First-principles data

Q: What does DFT-r2SCAN give for K2NiF4-type dicalcium germanate (I4/mmm, #139) (P = 15 GPa)?
A: The mean atomic volume is 10.7 Å³ per atom.
Experiment gives Ca2GeO4 (Pnma) at ambient pressure a volume of 14.46 Å³/atom (295 K, diffraction).